Simulation summary

Formula, Symmetry, System, lab value, Method, Remark, Result
rutile GeO2, P42/mnm, -, band gap 4.68 eV (rutile), GW (G₀W₀@PBE), -, calculated bandgap 4.1 eV
In2NP, R3m, -, -, GGA-PBE, -, E_form 0.1 eV per atom
paraelectric NbLiO3, -, -, volume 10.29 Å³/atom (diffraction), SevenNet-l3i5 (machine-learned potential), -, mean atomic volume 11 Å³ per atom
Zn3CaO4, R3m, -, -, MACE-MPA-0 (machine-learned potential), -, E_form -1.8 eV per atom
Bi2InScO6, R3, -, -, WC, -, calculated bandgap 2.9 eV
Li2MnO2, P-3m1, -, volume 9.38 Å³/atom (diffraction), MACE-MPA-0 (machine-learned potential), -, mean atomic volume 10 Å³ per atom
CoPdSi, Pm, -, -, GGA-PBEsol, -, theoretical density 8.752 g cm⁻³; mean nearest-neighbour (NN) spacing 2.315 angstrom; unit cell dimension a 5.673 angstrom; b-axis length 3.697 angstrom; c-axis lattice parameter 7.003 angstrom; lattice angle β of the conventional cell 91.61 °
2H-WSe2, P63/mmc, +0.8% biaxial strain in the (0001) plane, unstrained WSe2 (P63/mmc): static permittivity 16 (in the basal plane), PBE+D3(BJ), -, total (electronic + ionic) dielectric constant 13
Bi2O3, P-3m1, under an applied pressure of 3 GPa, Bi2O3 (α) at ambient pressure: band gap 2.85 eV (indirect), HSE06@PBE, -, calculated bandgap 2.1 eV
WTa, Cmmm, -0.75% uniaxial strain parallel to [001], -, GGA-PBE, -, DOS near EF (about ±0.2 eV) 0.751 states/eV per atom; average band velocity magnitude at EF 6.343 10⁵ m/s; ΔE vs. the undeformed cell 0.682 meV per atom; applied uniaxial stress (σ > 0 for tension) -1.592 GPa
CoVSi, F-43m, "(001) biaxial strain, ε = -1%", -, GGA-PBEsol, doubtful, me* 0.29 m_0
Ga2NiLa, Cmmm, -, -, r²SCAN, -, longest La bond length in the first coordination shell 3.379 angstrom
α-cristobalite SiO2, P41212, -1.5% uniaxial strain along [001], "unstrained SiO2 (cristobalite, P41212): density 2.26 g/cm³ (X-ray density, phase in fly ash sintered at 1200 C, X-ray diffraction); unstrained SiO2 (low cristobalite, P41212): a = 4.973, c = 6.927 Å (from used silica brick, X-ray diffraction)", GGA-PBE, -, unit cell dimension a 5.085 angstrom; c-axis lattice parameter 7.004 angstrom; theoretical density 2.203 g cm⁻³; mean nearest-neighbour (NN) spacing 1.625 angstrom; shortest Si nearest-neighbour distance 1.625 angstrom; longest Si bond length in the first coordination shell 1.625 angstrom
ordered LiTa0.5Nb0.5O3, C2, -, -, SevenNet-l3i5+D3(BJ) (machine-learned potential), -, lowest optical phonon frequency at Γ (imaginary shown as negative) 35.26 cm-1
ZnMg2PAs, P3m1, -, -, PET-OMAD-S (machine-learned potential), -, lowest optical phonon frequency at Γ (imaginary shown as negative) 112.0 cm-1
ordered Cd0.2Zn0.8S0.8Se0.2, R3m, "(0001) biaxial strain, ε = +1.5%", -, GGA-PBEsol, -, mean atomic volume 21 Å³ per atom
B1 YN, -, +1.6% uniaxial strain parallel to [110], "unstrained YN (Fm-3m): smallest direct gap 1.45 eV (powder, optical absorption edge)", RPBE, -, calculated lowest direct band-gap energy E_dir 0.668 eV
TiPtPd2Si4, Pm, -, -, PET-OMAD-S (machine-learned potential), -, bulk modulus B 146 GPa
Al8YCa, Cmmm, +2.4% uniaxial strain parallel to [010], -, PET-OMAD-S (machine-learned potential), -, ΔE vs. the undeformed cell 2.306 meV per atom; applied uniaxial stress (σ > 0 for tension) 1.487 GPa
Cu2O, Pn-3m, at 2 GPa, "Cu2O (cubic, Pn-3m) at ambient pressure: band gap 2.17 eV (298 K)", GGA-PBE, -, calculated lowest direct band-gap energy E_dir 0.574 eV
InBAs2, R3m, -, -, GGA-PBE, -, mean atomic volume 21 Å³ per atom
ReWTe4, P21/m, under an applied pressure of 6 GPa, -, DFT-LDA, -, DOS near EF (about ±0.4 eV) 0.420 states/eV per atom
Ti3VSi4, Pm, at 10 GPa, -, GGA-PBEsol, -, unit cell dimension a 4.838 angstrom; b-axis length 3.558 angstrom; c-axis lattice parameter 6.194 angstrom; theoretical density 4.781 g cm⁻³; mean nearest-neighbour (NN) spacing 2.407 angstrom; shortest Ti nearest-neighbour distance 2.459 angstrom
ordered Sn0.5Ge0.5, P63/mmc, -, -, PBEsol+D3(BJ), -, total density of states (TDOS) at EF 0.526 states/eV per atom
Ti2PbSrO6, I-42m, +2% uniaxial strain parallel to [001], -, SevenNet-l3i5+D3(BJ) (machine-learned potential), -, ΔE vs. the undeformed cell 3.320 meV per atom; applied uniaxial stress (σ > 0 for tension) 4.295 GPa
trigonal GeSb4Te7, -, "(0001) biaxial strain, ε = +1%", -, HSE06@PBE, "doubtful: the step to a band edge, which was taken from another method's bands, may not hold here", calculated lowest direct band-gap energy E_dir 0.207 eV
BaPd2As2, P4/mmm, -, -, r²SCAN, -, E_form -0.9 eV per atom
Li2InPb, Fm-3m, -, -, PBE+D3, doubtful, average band velocity magnitude at EF 11.58 10⁵ m/s
BiSbTe3, P21/m, "+1% (001) biaxial strain, out-of-plane dimension fixed", -, MACE-MPA-0+D3(BJ) (machine-learned potential), -, ΔE vs. the undeformed cell 1.795 meV per atom; half-trace of the in-plane stress tensor (compression negative) 0.853 GPa
Bi4NO4Br, C2/m, -4.5% uniaxial strain along [010], -, GGA-PBEsol, -, longest O bond length in the first coordination shell 2.464 angstrom; mean transverse normal strain 1.446 %
ordered W0.5Mo0.5Zn6, R-3m, -, -, PW91, -, mean atomic volume 16 Å³ per atom
AlAg, R-3m, -, "a = 2.975, c = 26.884 Å (diffraction)", GGA-PBE, -, unit cell dimension a 2.959 angstrom; c-axis lattice parameter 26.96 angstrom; theoretical density 6.572 g cm⁻³; mean nearest-neighbour (NN) spacing 2.758 angstrom